Crystal, Symmetry, Case, Method, Remark, Result, experimental value
Ru-Rh-Co compound Ru5Rh3Co4, P3m1, "Ni_{Co} defect (next to 6 Co, 3 Rh and 3 Ru), 25% Ni", DFT (LDA), -, D(E) averaged from about 0.4 eV below to about 0.4 eV above EF 1.144 states/eV per atom; near-EF spin polarization -5.27 %; net magnetic moment of the simulation cell (spin only) 4.161 μ_B; maximum local spin moment 1.621 μ_B, -
Ti3CN2, P21/m, "Ge_{C} defect, 1 in 4", SG4, -, D(E) averaged from about 0.4 eV below to about 0.4 eV above EF 0.391 states/eV per atom, -
Cu3AsS4, Pmn21, -, rev-vdW-DF2, -, D(E) averaged from about 0.4 eV below to about 0.4 eV above EF 0.234 states/eV per atom, -
V2Pd, P4/nmm, "(100) surface, 5.9 Å film", DFT (LDA), -, work function Φ 3.71 eV, -
Sc2AgGa, P4/mmm, "(110) surface, 11.7 Å film", SOGGA, -, D(E) averaged from about 0.2 eV below to about 0.2 eV above EF 0.932 states/eV per atom, -
Zr-Ir-Ni compound Zr2Ir3Ni3, Pmmm, "Co_{Ni} defect (next to 6 Ir, 2 Ni and 4 Zr), 1 in 12", DFT-HSE06, -, substitution energy E_sub 0.91 eV, -
clinopyroxene MgGeO3, C2/c, "Cd substituting for Mg (site 1 of 2), 1 in 8", GW (G0W0 from PBEsol), -, calculated largest energy gap near the Fermi level 4.735 eV; calculated HOMO-LUMO gap 4.735 eV, "undoped MgGeO3 (Pbca): optical gap = 5.68 eV (polycrystal, 295 K, diffuse reflectance)"
Ba2Au4Ga3Sb (barium gold gallium antimonide), P-4m2, "Ge_{Sb} defect, 1 in 4", DFT-HSE06, -, D(E) averaged from about 0.4 eV below to about 0.4 eV above EF 0.399 states/eV per atom, -
SrCaCuN, Cmcm, -, DFT-PBEsol, -, bulk modulus K 49 GPa, -
MnFe6Pt2Ni, P4mm, -, WC, doubtful, D(E) averaged from about 0.4 eV below to about 0.4 eV above EF 1.044 states/eV per atom; near-EF spin polarization -20.67 %; maximum local spin moment 2.777 μ_B, -
Sr6N2BiSb, Fm-3m, "Kr_{i}^× defect, 30-atom cell", DFT-r2SCAN, -, displacement d_max of the most displaced host atom 0.613 Å, -
delafossite InAgO2, -, "Al_{Ag} defect, 1 in 16", OFR2, doubtful: it includes the strain energy of another functional's geometry, substitution energy E_sub -1.50 eV, -